Simulation summary

Nb3MoN4 [Pmm2, orthorhombic], +4.5% uniaxial strain parallel to [010] | PET-OMat-S (machine-learned potential) | atomic volume: 11 A^3/atom
In3Ga2As5 [I-4m2], -0.5% biaxial strain in the (100) plane | PBE | atomic volume: 27 A^3/atom
Sb2S3 [C2/m] | LDA | atomic volume: 23 A^3/atom; vs expt.: Sb2S3 (Pnma): volume = 24.22 Å³/atom (128 K, diffraction)
Ta2Nb3MoC6 [P3m1, trigonal], -1% equibiaxial strain in (11-20) | PBEsol | atomic volume: 11 A^3/atom
ScAlO3 (scandium orthoaluminate) [I4/mcm, tetragonal] | PET-OMat-S (machine-learned potential) | atomic volume: 10 A^3/atom; vs expt.: ScAlO3 (Pnma): volume = 9.30 Å³/atom (293 K, diffraction)
Ba2CrVS6 [P-3m1, trigonal] | PBEsol | atomic volume: 21 A^3/atom
WTaIrPt [Pmm2, orthorhombic], under 8 GPa | PBE | atomic volume: 15 A^3/atom
ordered Ge0.25Si0.75 [P2/m, monoclinic] | r2SCAN | atomic volume: 21 A^3/atom